[DFT-r2SCAN] LaCeNi2P2 [P-3m1]: theoretical energy gap = 0.00 eV
[DFT-r2SCAN] K2BaW2O8 [R-3m]: formation energy from the elements = -2.60 eV per atom
[DFT-PBE] IrSn2 [Fm-3m]: density = 10.71 g/cm³, decomposition energy (negative if stable) = -28 meV per atom, atomization energy per atom = 4.83 eV per atom, total DOS at the Fermi energy = 0.48 per eV per atom
[a learned potential, on a structure that the potential relaxed and DFT didn't] LiFeGa2 [Fm-3m]: MLIP-relaxed volume (no DFT relaxation) = 13.15 A^3/atom, energy of formation ΔE_f from a machine-learned interatomic potential at the geometry optimized with that potential rather than DFT = -0.155 eV per atom, ML-potential decomposition energy (negative if stable, structure relaxed by the potential and not by DFT) = 108 meV per atom
[G0W0 with spin-orbit coupling] AgBiP2Se6 [R3]: theoretical energy gap = 1.98 eV; vs experimental value: AgBiP2Se6 (R-3): band gap 1.44 eV (single crystal, optical transmission)
[DFT-r2SCAN] YAgAs [P4/nmm], non-spin-polarized: formation energy from the elements = -1.11 eV per atom
[PBEsol against the same mixture] Hg4SeS3 [Pm], compare: mixture: PBEsol decomposition energy ΔE_decomp (compound minus competing-phase mixture) = 39 meV per atom
[DFT-r2SCAN] CuTeCl6 [C2]: theoretical energy gap = 1.09 eV
[r²SCAN+U] K3CoO4 [I-42m]: formation energy from the elements = -1.29 eV per atom
[DFT-r2SCAN] HfTa3VC5 [Cm], non-spin-polarized: density = 12.57 g/cm³, atomization energy per atom = 8.01 eV per atom, total DOS at the Fermi energy = 0.363 per eV per atom
[r²SCAN+rVV10] Li7PaO6 [R3]: theoretical minimum direct band gap = 3.93 eV
[DFT-PBE] ZrNi3B2 [P-62m]: density = 7.43 g/cm³, decomposition energy (negative if stable) = 139 meV per atom, atomization energy per atom = 5.95 eV per atom, total DOS at the Fermi energy = 0.74 per eV per atom
[r²SCAN+rVV10] PaPS [I4/mmm]: formation energy from the elements = -1.55 eV per atom
[r²SCANh] Sr2ZrTiO6 [Fm-3m]: formation energy from the elements = -3.52 eV per atom
[r²SCAN+rVV10] KAg4VO4 [F-43m]: formation energy from the elements = -1.21 eV per atom
[DFT-HSE06] ScAlAs2 [I-42d]: theoretical energy gap = 2.05 eV
[r²SCANh] LaY2GaO6 [Cmc2_1]: theoretical energy gap = 5.32 eV
[DFT-r2SCAN] K4Au7Ge2 [R-3m]: formation energy from the elements = -0.37 eV per atom
[DFT-r2SCAN] La4Fe3O12 [P-1]: maximum atomic magnetic moment μ_max = 3.18 μ_B, saturation magnetisation μ_0M_s = 0.00 T, energy of the lowest non-ferromagnetic order relative to the ferromagnetic state = -20 meV per magnetic atom
[r²SCAN+U] AcFeTh2O6 [R-3m]: maximum atomic magnetic moment μ_max = 2.92 μ_B, saturation magnetisation μ_0M_s = 0.00 T, energy of the lowest non-ferromagnetic order relative to the ferromagnetic state = -213 meV per magnetic atom
[DFT-r2SCAN] LiB2F7 [P-1]: bulk modulus = 13 GPa
[r²SCAN+U] MnSnF6 [R-3]: mean atomic volume = 14.4 A^3/atom; vs experimental value: volume 14.93 Å³/atom (diffraction)
[DFT-r2SCAN] Cs3TaSnAs4 [C222]: density = 4.52 g/cm³, atomization energy per atom = 3.29 eV per atom
[the RPA on the volume (on PBEsol's orbitals)] Tl4BrCl3 [Pmmm]: V_RPA = 28.57 A^3/atom